1. GaScN2(11-20) surface (space group No. 160), 9.9 Å film: HSE06 electron affinity 2.15 eV
2. Ni3Sn2Bi2 (space group C2/m): PET-OMat-S (machine-learned potential) (remark: without LO-TO splitting) highest zone-center phonon frequency 195 cm-1
3. CaTe (calcium monotelluride), (110)-oriented film, about 9 Å thick, with Zn for the outermost Ca: PBE electron affinity 5.47 eV
4. BiSbTe3 (space group R3m), sheet, 1 layer: PBEsol+D3(BJ) (remark: doubtful: it includes the strain energy of another functional's geometry) formation energy -0.01 eV/atom
5. Ba2ZrSnO6 (space group No. 225), neutral barium vacancy, 40-atom cell, from the pure elements: PBE formation energy 8.34 eV
6. BiI3 (space group P-31m): optB86b-vdW calculated smallest direct gap 2.164 eV; vs experiment: BiI3 (R-3): smallest direct gap 1.96 eV (single crystal, spectroscopic ellipsometry)
7. WO2 (tungsten(IV) oxide) (space group No. 160), 2D form, 1 layer: PET-OMAD-S+D3(BJ) (machine-learned potential) cleavage energy 0.59 J/m2
8. layered hexagonal aluminium nitride(11-20) surface, 13.2 Å film: PBE calculated band gap 2.14 eV; vs experiment: bulk AlN (hexagonal): band gap 6.2 eV (300 K, direct)
9. GaSBr, arsenic on the sulfur site in a sheet, 25% As: PBEsol+D3(BJ) (remark: doubtful) work function 5.83 eV
10. Hf2TeSe3 (space group No. 164), 2D form, 2 layers: r2SCAN+rVV10 electron affinity 5.14 eV
11. half-Heusler TiCoSb (space group F-43m), neutral Ti-on-Sb antisite, 24-atom cell, from the pure elements: r²SCAN formation energy 2.85 eV
12. Zn3NiTiSiO8 (space group No. 160): PBE+U largest spin moment on one atom 1.794 μB
13. KLiTa2O6 (space group No. 146), neutral oxygen self-interstitial, 30-atom cell, from the pure elements: PBE (remark: doubtful: it includes the strain energy of another functional's geometry) formation energy 1.27 eV
14. monoclinic zirconium(IV) oxide(001) surface, 10.4 Å film: PBEsol mean distance to the nearest neighbour 2.019 Å, distance between the film's outermost nuclei 9.968 Å, shortest distance between two atoms 1.966 Å
15. Li3P (trilithium phosphide) (space group No. 191): optB88-vdW mean electron effective mass 0.36 m_e
16. BaSe2 (barium diselenide) (space group No. 15): r²SCAN volume 33.7 Å³/atom; vs experiment: volume 33.10 Å³/atom (diffraction)
17. In3GaSe4 (space group No. 6), 2D form, 2 layers: PBE+D3(BJ) (remark: doubtful) ionization energy 5.69 eV
18. Hf6CN5 (space group P-3m1): PBE density of states within about 0.4 eV of the Fermi level 0.266 states/eV per atom
19. Si7C (space group No. 38), neutral oxygen in an interstitial position, 32-atom cell: r²SCAN density of states within about 0.4 eV of the Fermi level 0.068 states/eV per atom
20. BeAl2Ni3 (space group No. 164): PBE density 5.922 g/cm³, mean distance to the nearest neighbour 2.400 Å, lattice constant a 3.977 Å, lattice constant c 4.893 Å, mean distance from Be to its 8 nearest neighbours 2.432 Å, mean distance from Al to its 8 nearest neighbours 2.443 Å
21. CdZnSeTe (space group P3m1), (11-20) surface, 6.4 Å film: PBEsol surface energy 0.21 J/m2
22. SnSiGe2 (space group No. 44): PBE formation energy 0.08 eV/atom
23. AlGaSb2 (space group P-4m2): PBE density 4.689 g/cm³, mean distance to the nearest neighbour 2.694 Å, mean distance from Ga to its 4 nearest neighbours 2.694 Å, mean distance from Al to its 4 nearest neighbours 2.695 Å
24. Si2CGe(11-20) surface (space group No. 156), 3.4 Å film: r²SCAN electron affinity 4.52 eV